DFT results

orthorhombic MgSiN2 (space group Pna21), (100) surface, 10.6 Å film by DFT-LDA (remark: doubtful: it includes the strain energy of another functional's geometry) -> specific surface energy 2.1 J m-2
SnPtSe$_{4}$ (space group P-3m1, no. 164) by rVV10 -> mean density of states in a window of roughly ±0.4 eV centred on E$_{F}$ 0.237 states/eV per atom
CuPt-ordered In2AsSb (space group R3m), Ga substituting for In (next to 3 As and 1 Sb), 1 in 14 by SevenNet-0 (machine-learned potential) -> substitutional energy 0.0 eV
chromium silicon telluride (space group R-3, no. 148), nanosheet, number of layers: 2 by DFT-LDA -> calculated energy band gap 0.4 eV; vs measured: bulk CrSiTe3 (layered rhombohedral R-3): band gap = 0.4 eV (single crystal, 300 K, UV-visible absorption)
Mg$_{2}$STe (11-20) surface (space group P3m1, no. 156), 4.3 Å slab by DFT (PBEsol) -> specific surface energy 0.3 J m-2
CdHgMgZnSe$_{4}$ (space group Aem2, no. 39) by DFT (PBE) -> theoretical density 5.407 g cm⁻³, ⟨d$_{NN}$⟩ 2.557 Å, lattice parameter along the a axis 8.553 Å, lattice constant b 8.557 Å, cell length c 12.06 Å, average distance between Zn and its 4 nearest neighbours 2.496 Å
MoSeTe (space group P6$_{3}$mc, no. 186) by rev-vdW-DF2 (remark: without LO-TO splitting) -> maximum zone-center phonon frequency (no LO-TO splitting) 315 cm⁻¹
Ti$_{2}$CrMo$_{3}$N$_{6}$ (space group P-31m, no. 162) by DFT (PBE) -> theoretical density 7.484 g cm⁻³, ⟨d$_{NN}$⟩ 2.116 Å, lattice parameter along the a axis 4.916 Å, cell length c 5.508 Å, average distance between Cr and its 6 nearest neighbours 2.091 Å, average distance between Ti and its 6 nearest neighbours 2.107 Å
CuAu-ordered Ga2PAs (space group P-4m2), Si substituting for P, 1 in 8 by vdW-DF (remark: doubtful: it includes the strain energy of another functional's geometry) -> substitutional energy 1.4 eV
GeSi$_{2}$N$_{4}$ (space group Pm, no. 6), neutral vacancy on the nitrogen sublattice (site 5 of 8), 28-atom simulation cell by DFT (PBEsol) -> mean outward relaxation of the nearest neighbours around the defect -0.068 Å, displacement d$_{max}$ of the most displaced host atom 0.212 Å
Ga$_{3}$Al$_{2}$P$_{4}$As (space group Imm2, no. 44), neutral antisite aluminum on the phosphorus sublattice (next to 3 Al and 1 Ga), 30 atoms per supercell, pure elements as reference by optB88-vdW (remark: doubtful: it includes the strain energy of another functional's geometry) -> defect formation enthalpy ΔH$_{f}$ 3.9 eV
Sb2S3 (space group Pnma), sheet, 1 layer by SevenNet-l3i5+D3(BJ) (machine-learned potential) -> formation energy from the elements -0.2 eV per atom
MoSSe, nanosheet by DFT (PBE) (remark: doubtful) -> EA 4.3 eV
fcc copper (001) surface, 8.9 Å slab by r2SCAN meta-GGA -> WF 4.5 eV; vs measured: work function = 4.59 eV (fcc, single crystal, (001) face)
LuNbSe$_{4}$ (space group P-6m2, no. 187), titanium atom occupying a niobium lattice site, (0001)-oriented, in-plane biaxial strain of -1%, 1 of 4 sites doped by PBE+D3(BJ) (remark: doubtful) -> total spin moment per cell 0.195 μ_B
Cd1 Mg2 O2 S1 Te1 Zn1 (space group No. 6) by SevenNet-0 (machine-learned potential) -> volume per atom 20 Å³/atom
Pb$_{2}$SnSeTe$_{2}$ (100) surface (space group Imm2, no. 44), 6.7 Å slab by DFT (PBEsol) -> specific surface energy 0.5 J m-2
rock-salt MnO (space group Fm-3m) by DFT-LDA (remark: not the ground state) -> magnetic moment per atom 2.3 μB/atom
CdI2-type hafnium diselenide, nanosheet, number of layers: 3 by PBE+D3(BJ) -> ionization potential 5.4 eV
Zn$_{2}$GaAl$_{3}$O$_{8}$ (space group Cm, no. 8), neutral vacancy on the zinc sublattice (site 2 of 2), 28-atom simulation cell by r2SCAN meta-GGA -> calculated largest gap near E$_{F}$ 3.146 eV, calculated E$_{LUMO}$ − E$_{HOMO}$ 0.081 eV
scandium diboride, thin (11-20)-oriented layer, ≈11-Å-thick layer by DFT (PBE) -> WF 3.7 eV
Sn2GeSeTe2 (space group P3m1), (11-20) surface, 4.3 Å film by HSE06@PBE -> calculated direct band gap 1.303 eV
WMoSTe$_{3}$ (space group P3m1, no. 156), hafnium atom occupying a molybdenum lattice site, substituted fraction x = 1/4 by rVV10 -> lattice parameter along the a axis 3.551 Å, cell length c 13.67 Å, ⟨d$_{NN}$⟩ (dopant site, 6-fold coordination) 2.712 Å, change in cell volume per atom 2.353 %
SnGeSb$_{4}$Te$_{8}$ (space group Cm, no. 8) by HSE06+D3(BJ) (remark: doubtful: the step to a band edge, which was taken from another method's bands, may not hold here) -> calculated energy band gap 0.3 eV